rock-salt hafnium monocarbide (Fm-3m) | r2SCAN | mean atomic volume 12.4 Å³ per atom
Y2Si (R-3m) | PBE | mean atomic volume 29.8 Å³ per atom
C15 HfW2 (Fd-3m), -0.5% strain applied along the [111] axis | PBEsol | mean atomic volume 17.8 Å³ per atom; vs lab value: unstrained HfW2 (Fd-3m): volume = 18.28 Å³/atom (diffraction)
B1 barium selenide | MS2 | mean atomic volume 36.3 Å³ per atom; vs lab value: volume = 35.94 Å³/atom (diffraction)
ZrPtGe (F-43m) | LDA | mean atomic volume 18.8 Å³ per atom; vs lab value: ZrPtGe (Pnma): volume = 16.91 Å³/atom (295 K, diffraction)
SrAlSiH (P3m1) | PBEsol | mean atomic volume 18.4 Å³ per atom
B2AsSb (P-4m2), (100) plane strained biaxially by +3% | rev-vdW-DF2 | mean atomic volume 16.9 Å³ per atom
rock-salt calcium selenide (Fm-3m) | LDA | mean atomic volume 24.6 Å³ per atom
InAuPdCu (P3m1) | PBEsol | mean atomic volume 18.5 Å³ per atom
matlockite-type SrFCl (P4/nmm) | PET-OMAD-S+D3(BJ) (machine-learned potential) | mean atomic volume 18.6 Å³ per atom; vs lab value: volume = 19.74 Å³/atom (diffraction)
ordered InP0.5Sb0.5 (P-4m2) | PBEsol | mean atomic volume 29.7 Å³ per atom
zinc-blende GaAs (F-43m), -4.5% biaxial strain in the (001) plane | PBEsol | mean atomic volume 21.5 Å³ per atom; vs lab value: unstrained GaAs (F-43m): volume = 22.59 Å³/atom (diffraction)
TaHf2C3 (P-3m1) | AM05 | mean atomic volume 11.7 Å³ per atom
calcite (calcium carbonate), under 5 GPa | PET-OMat-S (machine-learned potential) | mean atomic volume 11.9 Å³ per atom; vs lab value: CaCO3 (R-3c) at ambient pressure: volume = 12.27 Å³/atom (diffraction)
niobium iron antimonide (F-43m) | PET-OMAD-S (machine-learned potential) | mean atomic volume 17.0 Å³ per atom
AlBP2 (R3m) | optB88-vdW | mean atomic volume 16.6 Å³ per atom